First-principles data

compound & space group & case & method & calculated minimum vertical band gap [eV] & experimental value \\
\hline
ordered Ga0.5Al0.5As & Pmc2_1 & - & HSE06@PBE & 1.872 & - \\
brownmillerite Sr2In2O5 & - & - & HSE06 hybrid DFT & 2.231 & - \\
ordered Hf0.2Zr0.8O2 & I4/mmm & (001)-plane biaxial strain: -1.5% & DFT (PBEsol) & 3.600 & - \\
ordered PbSe0.5Te0.5 & R-3m & - & GW (G₀W₀@PBE) & 0.860 & PbSe0.5Te0.5 (alloy, Fm-3m): band gap = 0.3 eV (300 K, optical gap) \\
HfSn2S6 & C2/m & at 6 GPa & HSE06@PBE & 1.435 & - \\
Ba2CaTi3O9 & Cmmm & - & DFT-LDA & 1.896 & - \\
BaSnN2C2S2Cl2 & Pm & - & DFT (PBE) & 2.780 & - \\
ordered Sb2Se1.5S1.5 & Pmn2_1 & (010)-plane biaxial strain: -0.8% & PBE+D3(BJ) & 0.915 & Sb2Se1.5S1.5 (alloy, Pnma): band gap = 1.33 eV (nanostructure, optical absorption) \\
InTe & - & sheet & PW91 & 1.768 & - \\
fluorite CdF2 & Fm-3m & -3.6% biaxial strain in the (001) plane & HSE06@PBE & 5.517 & unstrained CdF2 (Fm-3m): smallest direct gap = 8.4 eV \\
Rb5AgTe3 & P-62m & - & HSE06@PBE & 1.870 & - \\
SnCdSe2 & R3m & on the lattice of PbCdSe2 & DFT (PBEsol) & 1.187 & - \\
Al4TeSeS2 & P3m1 & - & PBE0 & 2.718 & - \\
ZnO & P63/mmc & - & vdW-DF-cx & 0.862 & ZnO (P63mc): band gap = 3.2 eV (bulk) \\
18H-SiC & - & - & PBE0@PBE & 4.827 & SiC (3C, F-43m): smallest direct gap = 6.0 eV (298 K) \\
SrZrN2 & R-3m & - & GLLB-SC & 2.072 & - \\
SnWO5 & Pm & - & GW (G₀W₀@PBE) & 2.419 & - \\
HfZrBr4Cl4 & P2 & -1.5% uniaxial strain along [100] & HSE06@PBE & 4.380 & - \\
HfO2 & P4_2/nmc & - & GW (G₀W₀@PBE) & 6.191 & HfO2 (monoclinic, P21/c): smallest direct gap = 5.61 eV (powder, 300 K, diffuse reflectance) \\
ordered Hf0.75Zr0.25O2 & Cmmm & - & PBE0@PBE & 6.114 & - \\
wurtzite CdSe & - & - & DFT (PBEsol) & 0.411 & band gap = 1.73 eV (bulk) \\
BiCl3 & - & atomically thin sheet & HSE06 hybrid DFT & 4.385 & - \\
GaN & - & -2.4% uniaxial deformation along [1-100] & HSE06@PBE & 3.161 & unstrained GaN (2H, P63mc): band gap = 3.4 eV \\
wurtzite ZnTe & P63mc & +2.4% biaxial strain in the (0001) plane & HSE06 hybrid DFT & 1.621 & ZnTe (P63mc): band gap = 2.3 eV (nanostructure, micro-photoluminescence of single nanowires at room temperature) \\
AlBN2 & P-6m2 & - & HSE06@PBE & 3.980 & - \\
1T-HfSe2 & P-3m1 & - & optB88-vdW & 1.406 & smallest direct gap = 2.02 eV (1T, reflectivity) \\
LaYNb2O8 & C2 & +3.38% shear strain between [001] and [010] & DFT (PBE) & 3.819 & - \\
Al3As2Sb & I-4m2 & constrained to the Ga3As2Sb lattice & HSEsol & 1.764 & - \\
α-cristobalite GeO2 & - & - & HSE06@PBE & 5.354 & GeO2 (rutile, P42/mnm): optical gap = 5.35 eV (direct-allowed transition) \\
GaAl5N6 & R3 & - & HSE06 hybrid DFT & 5.116 & - \\
GaAlN2 & P3m1 & - & DFT-LDA & 2.730 & - \\
AgZn2InSe4 & I-42m & - & PBE+D3(BJ) & 0.504 & - \\